Computed values

crystal & symmetry & functional & remark & average volume per atom [A^3/atom] & experimental value \\
\hline
In6Ti5Hf & Immm & SevenNet-l3i5 (machine-learned potential) & - & 19.7 & - \\
VRu2Ga & P42/mmc & DFT-PBEsol & - & 13.2 & - \\
Bi2BaO4 & C2/m & rev-vdW-DF2 & - & 19.3 & - \\
TaBa2RbO5 & Immm & MACE-MPA-0 (machine-learned potential) & - & 18.7 & - \\
TiSi3O8 & P3m1 & DFT-PBEsol & - & 18.7 & - \\
Sn3AuBa & I4mm & DFT-PBEsol & - & 27.8 & volume 27.75 Å³/atom (293 K, diffraction) \\
HgRb & P-1 & hybrid DFT (HSE06) & - & 45.8 & - \\
Al4La3 & Immm & hybrid DFT (HSE06) & - & 28.1 & - \\
RuNb7 & I4/mmm & DFT (r2SCAN) & - & 17.3 & - \\
AuCuAg12 & Cmmm & EAM (force field) & - & 16.7 & - \\
SrBa3Po4 & Pm-3m & DFT-PBEsol & - & 43.0 & - \\
MgS2 & R-3m & DFT-PBEsol & - & 20.2 & - \\
Cu4Cd2Si2Te5S3 & P1 & hybrid DFT (HSE06) & - & 24.7 & - \\
VMg4O5 & I4/m & DFT-PBEsol & not the ground state & 9.4 & - \\
CaSr2Ba3O6 & C2 & DFT (r2SCAN) & - & 18.7 & - \\
RhAg2Zn5 & I4/mmm & DFT (r2SCAN) & - & 14.5 & - \\